formula & space group & case & method & remark & result & experimental value \\
\hline
AlHfCr₂N₄ & P2/m & - & DFT-PBE & - & average Al-site bond length (6 nearest neighbors) 2.088 Å & - \\
PtNbTi₂ & Fm3̄m & - & PET-OMat-S (machine-learned potential) & without LO-TO splitting & highest phonon wavenumber at q = 0 (without LO–TO splitting) 241 cm-1 & - \\
Al₂B₄N₃As₃ & Amm2 & - & rev-vdW-DF2 & - & direction-averaged hole mass mh (harmonic mean) 0.540 m_0 & - \\
Nb₂TiHf₃N₆ & C2/m & uniaxial [001] strain of +1.5% & TPSS & - & near-Fermi-level density of states (DOS, window half-width ≈ 0.4 eV) 0.358 states/eV per atom & - \\
BiSb₃Se₂Te₄ & - & 2D slab, biaxial strain ε∥ = +1% & DFT-PBE & - & mean nearest-neighbor separation 3.008 Å; thickness d from the bottommost to the topmost atom 7.098 Å; shortest Se–X distance (X in the first shell) 3.025 Å; distance from Se to its farthest first-shell neighbor 3.130 Å & - \\
GaSc₂N₃ & I4/mmm & - & DFT-PBE & - & Hill shear modulus 133.8 GPa; aggregate Young's modulus Y (VRH) 326.2 GPa; C11 391.1 GPa; C12 54.38 GPa; C13 130.8 GPa & - \\
tungsten disulfide & - & 2D slab & DFT-PBE & without LO-TO splitting & highest phonon wavenumber at q = 0 (without LO–TO splitting) 431 cm-1 & - \\
AlGa₅P₆ & P3m1 & - & DFT-PBEsol & - & direction-averaged hole mass mh (harmonic mean) 0.258 m_0 & - \\
B₄N₃P & P3m1 & - & DFT-PBEsol & - & E_form -0.70 eV/atom & - \\
Sn₂CsPCl₆ & P4/mmm & - & DFT-PBEsol & - & E_form -0.63 eV/atom & - \\
GaB₅N₄P₂ & Amm2 & 1.5 GPa & GFN1-xTB (tight binding) & - & mean atomic volume 11.3 Å^3/atom & - \\
ZnPbO₂ & P4mm & - & rVV10 & - & mean atomic volume 16.6 Å^3/atom & - \\
L12 Ir₃Sc & Pm3̄m & - & DFT (LDA) & - & mean atomic volume 14.4 Å^3/atom & - \\
MgBaF₂Cl₂ & Cm & - & DFT-PBE & - & E_form -2.96 eV/atom & - \\
In2AlP3 & P3m1 & - & HSE06@PBE & - & calculated Eg 1.97 eV & - \\
VTi₂HfO₈ & Cmmm & - & DFT-PBE & doubtful: it includes the strain energy of another functional's geometry & E_form -2.98 eV/atom & - \\
BaPbZrRuO6 & P4mm & - & SevenNet-0 (machine-learned potential) & without LO-TO splitting & highest phonon wavenumber at q = 0 (without LO–TO splitting) 640 cm-1 & - \\
Cd2HgSe3 & P3m1 & - & Stillinger-Weber (force field) & - & bulk modulus B 53 GPa & - \\
Ge3Sc2Se3Te3 & C2/m & - & optB88-vdW & - & mean atomic volume 26.4 Å^3/atom & - \\
SnSSe & P2/m & uniaxial [001] strain of +2% & PBE+D3 & - & calculated Eg^dir 1.046 eV & - \\
NbTaLi₂O₆ & R3̄ & uniaxial [11̄00] strain of +1.5% & DFT-PBE & - & mean atomic volume 10.9 Å^3/atom & - \\
dicobalt boride & I4/mcm & - & DFT-PBE & - & mean atomic volume 8.7 Å^3/atom & volume 8.85 Å³/atom (diffraction) \\
NiCoFe₂B₄ & Pm & (100) in-plane biaxial strain of -1.5%, no out-of-plane cell relaxation & DFT-PBEsol & - & mean nearest-neighbor separation 1.934 Å; shortest Co–X distance (X in the first shell) 2.059 Å; distance from Co to its farthest first-shell neighbor 2.123 Å & - \\
gallium & Cmce & +2% strain along the [010] axis, no transverse cell relaxation & PET-OMat-S (machine-learned potential) & - & lowest optical-branch frequency at the BZ center (negative for an imaginary mode) 58.58 cm-1 & - \\
MnBiS₃ & C2/m & - & r²SCAN+rVV10 & - & calculated Eg^dir 0.829 eV & - \\
Mo₂W₂Te₅SSe₂ & Cm & - & HSE03 & - & calculated Eg 1.01 eV & - \\
CuAu-I ordered Ga₀.₅In₀.₅As & P4̄m2 & +0.5% equibiaxial strain in (001) & DFT-PBEsol & - & ε⊥ (normal to the (001) plane) -0.514 % & - \\
zinc telluride & F4̄3m & - & PW91 & - & Hill shear modulus 23.39 GPa; aggregate Young's modulus Y (VRH) 60.57 GPa; C44 31.19 GPa; vt (polycrystal) 2.100 km/s; θD^el 224.1 K & shear modulus 23 GPa (polycrystal, 298 K), Young's modulus 61.3 GPa (bulk sample, nanoindentation), C44 30.8 GPa (cubic), Debye temperature 222 K \\
alumina & R3̄ & -4.5% equibiaxial strain in (0001) & GW (G0W0@PBE) & - & calculated Eg 9.21 eV & unstrained Al2O3 (R-3c): band gap 9.0 eV \\
CdFe₆O₈ & I4/m & - & PBE+U & - & net spin moment 0.00 μB per atom & - \\
Hg3SSe2 & I-4m2 & - & DFT-PBE & - & Hill shear modulus 13.95 GPa; aggregate Young's modulus Y (VRH) 37.93 GPa; C11 69.40 GPa; C12 25.98 GPa; C13 39.91 GPa; C33 54.69 GPa & - \\
WSnO₅ & I4mm & - & CHGNet 0.3.0 (machine-learned potential) & - & lowest optical-branch frequency at the BZ center (negative for an imaginary mode) -90.41 cm-1 & - \\